DFT results

With MS-B86bl, we obtain for CsIBr [C2/m] (C2/m order with 100% unlike pairs) a calculated band gap of 2.36 eV.
Calculations on NiInLi₂F₈ [Cmmm] with LDA+U yield a total magnetic moment per atom of 0.25 μB per atom.
Calculations on Fe₄NbHf₃ [P4/mmm] with HSE06 (remark: doubtful: it includes the strain energy of another functional's geometry) yield an E_f of 0.15 eV atom⁻¹.
Calculations on Al₄Ni₅Ge [P4/mmm] with MS-B86bl yield a volume of 12.0 Å^3/atom.
With r²SCAN+rVV10, we obtain for PtSn₂TaS₈ [P2/m] (-1% biaxial strain in the (001) plane) (remark: doubtful: the average over energy may be far from the value at the Fermi level itself, and can even change the other way) a density of states within about 0.4 eV of the Fermi energy of 0.232 states/eV per atom.
Calculations on Al₂GaIn₃Sb₆ [Pmm2] with PBEsol yield a volume of 31.7 Å^3/atom.
Calculations on CuCsAs [C2/m] with PET-OMAD-S (machine-learned potential) yield an E_f of -0.27 eV atom⁻¹.
With SOGGA, we obtain for CrLiCs₂H₆ [P3̄m1] (spins ferromagnetic) a total magnetic moment per atom of 0.30 μB per atom.
With HSE06+D3(BJ), we obtain for C7H3ClN2O2 [P-1] (at 1.5 GPa) a calculated minimum vertical band gap of 3.733 eV.
Experimentally, unstrained Ca3SiO (Imma) has a band gap of 0.87 eV (powder, diffuse reflectance). With GW (G₀W₀@r²SCAN), we obtain for Ca₃SiO [Imma] (+1% uniaxial strain along [100]) a calculated band gap of 0.93 eV.
Calculations on Co₅IrSc₆ [Cmmm] (+4.5% uniaxial strain along [001], other dimensions held) with HSE12s yield a total magnetic moment per atom of 0.17 μB per atom.
Calculations on BiSb₃S₃ [R3̄m] (+1% biaxial strain in the (0001) plane) with r²SCAN+D3(BJ) yield a calculated band gap of 0.00 eV.
With PBEsol, we obtain for TaNb2Mo3 [P2/m] an E_f of -0.09 eV atom⁻¹.
In experiments on unstrained ZnS (10-layer polytype, P63mc), the volume is 19.76 Å³/atom (diffraction). With PET-OMAD-S (machine-learned potential), we obtain for zinc monosulfide [P3m1] (-2% biaxial strain in the (10-10) plane) a volume of 18.8 Å^3/atom.
With HSE06, we obtain for SnRbCsF₆ [P312] a volume of 24.2 Å^3/atom.
Calculations on Pd₄YCaSi₂P₂ [P4mm] (+2% uniaxial strain along [110]) with r2SCAN yield an optical reflectivity at a wavelength of 589 nm of 43.95 %, a refractive index at 589 nm of 2.426, an extinction coefficient at 589 nm of 2.361, a refractive index at 193 nm of 1.899 and an extinction coefficient at 193 nm of 1.642.
With WC, we obtain for LaPb [Pm-3m] a calculated band gap of 0.00 eV.
With HSE06, we obtain for KIn6 [Pm-3m] a density of states within about 0.2 eV of the Fermi energy of 0.390 states/eV per atom, an elastic stiffness coefficient c11 of 51.91 GPa, an elastic stiffness coefficient c12 of 6.42 GPa and an elastic stiffness coefficient c44 of -1.05 GPa.
Calculations on Au₈NbTa [P4/m] with r2SCAN yield a density of 17.70 g/cm3, a nearest-neighbor distance averaged over all atoms of 2.835 Å, a lattice parameter along the a axis of 6.408 Å, a c-axis length of 4.227 Å and a mean bond length between the Nb site and its 12 nearest neighbours of 2.902 Å.
Calculations on CoFeBaO₆ [P312] (at 1.5 GPa) with PBEsol+DMFT yield a calculated band gap of 0.00 eV.
With r2SCAN, we obtain for Ta₆V₂HfC₆ [Immm] (-2.4% biaxial strain in the (010) plane) a lattice parameter along the a axis of 4.326 Å, a b-axis lattice constant of 9.349 Å, a c-axis length of 9.081 Å, a density of 13.01 g/cm3, a nearest-neighbor distance averaged over all atoms of 2.102 Å and a distance from hafnium to the closest atom in its first coordination shell of 2.196 Å.
With PET-OMat-S (machine-learned potential), we obtain for Na₃Ca₃Sb₂Bi [P6̄2m] (on the lattice of Na3Sr3Sb2Bi) an elastic stiffness coefficient c44 of 15.13 GPa, a Hill-averaged Poisson ratio of 0.177, a speed of sound (longitudinal, polycrystalline) of 3.309 km/s, a S-wave velocity of the polycrystalline material of 2.073 km/s and a Debye temperature derived from elastic moduli of 212.0 K.
With MGGAC, we obtain for AlB₅N₅P [P6̄m2] a me* of 0.57 m_e.
With r²SCAN+rVV10, we obtain for PdGeO₃ [C2/m] an energy at which optical absorption first reaches 10 per micrometre of 4.156 eV, an optical reflectivity at a wavelength of 589 nm of 17.11 %, a refractive index at 589 nm of 2.399, an extinction coefficient at 589 nm of 0.153, a refractive index at 193 nm of 1.510 and an extinction coefficient at 193 nm of 1.271.
Calculations on NiCoCaSiGe [P4mm] with MACE-MPA-0 (machine-learned potential) yield a volume of 15.9 Å^3/atom.
Calculations on Al₃Ni₂Ru₄Ti₃ [P3m1] with r2SCAN yield an E_f of -0.81 eV atom⁻¹.
With r2SCAN, we obtain for TlAgBr₂Cl₂ [Cm] (remark: doubtful) a harmonic mean of the directional hole effective masses of 1.561 m_e.
Calculations on SrCu2PbSb2 [P-3m1] with PBEsol yield a lowest zone-centre optic mode frequency (negative when imaginary) of 48.20 cm-1.
Calculations on Au₂Nb₃ [I4/mmm] (+3% uniaxial strain along [001]) with HSE06 yield a calculated band gap of 0.00 eV.
With PBEsol, we obtain for MoHf₄Si₃C₈ [P3m1] an E_f of 0.03 eV atom⁻¹.
Calculations on Sb₂Ga₂Se₃Te₃ [R3m] with r²SCAN+D3(BJ) yield a volume of 26.9 Å^3/atom.
With HSE06, we obtain for Mg2Zn6SeSTe6 [Cm] (on the lattice of Cd2Zn6SeSTe6) a nearest-neighbor distance averaged over all atoms of 2.588 Å and a mean bond length between the Mg site and its 4 nearest neighbours of 2.651 Å.